Simulation summary

Crystal & Symmetry & System & Method & Result & expt. \\
\hline
ordered In$_{0.6}$Al$_{0.4}$P & Imm2 & - & HSE & calculated energy band gap 2.3 eV & In0.6Al0.4P (alloy, P63mc): band gap 2.23 eV (nanostructure, 300 K, photoluminescence) \\
LiSeSbS & Pm & on the lattice of LiSeAsS & r²SCAN & electronic DOS in a window of about ±0.2 eV centered on the Fermi energy 0.034 states/eV per atom & - \\
VKBr$_6$ & C2/m & - & PET-OMat-S (machine-learned potential) & G$_{VRH}$ 1.76 GPa; E$_{VRH}$ 4.73 GPa; Poisson's ratio (Voigt–Reuss–Hill average) 0.343; v$_L$ (polycrystal) 1.513 km s⁻¹; v$_t$ (polycrystal) 0.739 km s⁻¹; Θ$_D$ (elastic) 74.40 K & - \\
NiTiSi$_4$ & R$\bar{3}$m & - & r2SCAN+rVV10 & electronic DOS in a window of about ±0.2 eV centered on the Fermi energy 0.322 states/eV per atom & - \\